| Formula | Symmetry | Case | Functional | Remark | Result | expt. |
|---|---|---|---|---|---|---|
| tetragonal Nb2Pt | I4/mcm | -1.6% (001) biaxial strain | DFT (PBEsol) | without LO-TO splitting | top optical phonon 264 cm⁻¹ | - |
| orthorhombic Cd2Zn3O5 | Imm2 | - | SOGGA | - | energy of formation -1.22 eV per atom | - |
| trigonal InGa2As2Sb | P3m1 | - | PET-OMat-S (machine-learned potential) | - | volume 27.9 Å³ per atom | - |
| orthorhombic Ba2AgMg | Amm2 | - | DFT (r2SCAN) | - | computed band gap 0.00 eV | - |
| tetragonal Ca3PbS4 | P4/mmm | - | DFT (PBEsol) | doubtful | mean electronic relative permittivity 7.871; long-wavelength refractive index (mean over directions) 2.806 | - |
| trigonal MgBeZn4S6 | P3m1 | - | MS0 | - | energy of formation -0.98 eV per atom | - |
| TiCr2CN2 | P3m1 | - | hybrid DFT (HSE06) | doubtful | bulk modulus 304 GPa | - |
| trigonal Ge2Sn4Se5Te | P3m1 | -1% (11-20) biaxial strain | DFT (r2SCAN) | - | energy relative to the unstrained cell 1.153 meV/atom; mean in-plane stress, positive in tension -0.691 GPa | - |
| rhombohedral Sc2NO | R-3m | - | hybrid DFT (HSE06) | without LO-TO splitting | top optical phonon 545 cm⁻¹ | - |
| tetragonal GaAl3P2Sb2 | P-4m2 | - | SCAN+rVV10 | - | volume 24.3 Å³ per atom | - |
| BeGeN2 | I-42d | - | DFT-LDA | - | hole mass (harmonic mean over directions) 0.527 m_e | - |
| orthorhombic Ba3SnS4 | Pmm2 | at 6 gigapascals | DFT (r2SCAN) | without LO-TO splitting | top optical phonon 285 cm⁻¹ | - |
| WMoS3Se | R3m | - | PBEsol+DMFT | - | largest lasting moment of a d shell in the paramagnet 0.000 μB; largest instantaneous moment of a d shell 1.739 μB | - |
| rhombohedral Cs3Au3P2 | R-3m | [11-20] axis strained uniaxially by +1.5% | hybrid DFT (HSE06) | - | computed band gap 1.71 eV | - |
| monoclinic Hg2MoWO8 | C2 | - | DFT (r2SCAN) | - | density 8.156 g/cm³; mean distance to the nearest neighbour 1.853 Å; lattice constant b 6.103 Å; lattice constant c 5.143 Å; β of the conventional cell 112.1 °; mean distance from W to its 4 nearest neighbours 1.840 Å | - |
| CaCu5-type SrPt5 | - | -1.2% (10-10) biaxial strain | DFT (r2SCAN) | - | lowest optical phonon at the zone centre (negative if imaginary) 67.13 cm⁻¹ | - |
| triclinic Ru2O2IBr3 | P1 | - | r2SCAN+rVV10 | - | computed band gap 0.00 eV | - |
| tetragonal Ba2ZnAl | P4/mmm | - | hybrid DFT (HSE06) | - | bulk modulus 22 GPa | - |
| hexagonal Kr (krypton) | P63/mmc | at 3 gigapascals | r2SCAN+D3(BJ) | - | computed band gap 8.32 eV | Kr (solid) at ambient pressure: band gap = 11.6 eV (ionization to conduction band bottom) |
| orthorhombic MnTe (manganese telluride) | Cmc21 | -1.2% (100) biaxial strain | DFT (PBEsol) | - | volume 28.7 Å³ per atom | unstrained MnTe (P63/mmc): volume = 25.20 Å³/atom (diffraction) |
| Ti2NbTe2 | I4/mmm | - | HSE06+D3(BJ) | - | computed band gap 0.00 eV | - |
| monoclinic Mg2CdHgZnS5 | Cm | - | DFT (r2SCAN) | - | static permittivity 9.4 | - |
| rhombohedral HgSiF6 (mercuric hexafluorosilicate) | R-3 | - | WC | - | computed smallest direct gap 3.303 eV | - |
| Pt2Te3S | P-3m1 | - | rVV10 | - | shear modulus (Hill average) 26.20 GPa; Young's modulus (Hill average) 66.85 GPa; elastic constant C11 132.6 GPa; elastic constant C12 46.16 GPa; elastic constant C13 33.26 GPa; elastic constant C33 41.22 GPa | - |